Computed values

| compound | symmetry | case | theory | result | measured |
|---|---|---|---|---|---|
| DyCs2Cl5 | Pnma, No. 62 | - | r2SCAN+rVV10 | V/N 32.8 Å3/atom | volume = 34.08 Å³/atom (diffraction) |
| MnInCr4S8 | F-43m | - | r2SCAN | single-axis rms displacement u_rms (Mn, 0 K) 0.047 angstrom; single-axis rms displacement u_rms (In, 0 K) 0.039 angstrom; single-axis rms displacement u_rms (Cr, 0 K) 0.043 angstrom; single-axis rms displacement u_rms (S, 0 K) 0.049 angstrom | - |
| V2Mg2O7 | P-1, No. 2 | O 1s core-level photoemission, reference: IrO2, in space group 136 | r2SCAN | core-level binding energy referenced to the VBM 527.92 eV; core-electron binding energy shift (ΔCEBE) -2.08 eV; core-level binding energy shift due to initial-state effects -3.55 eV; screening contribution to the core-level shift 1.47 eV | - |
| KNaNdNbO5 | P4/nmm | - | r2SCAN | single-axis rms displacement u_rms (K, 298 K) 0.163 angstrom; single-axis rms displacement u_rms (Na, 298 K) 0.094 angstrom; single-axis rms displacement u_rms (Nd, 298 K) 0.075 angstrom; single-axis rms displacement u_rms (Nb, 298 K) 0.069 angstrom; single-axis rms displacement u_rms (O, 298 K) 0.098 angstrom | - |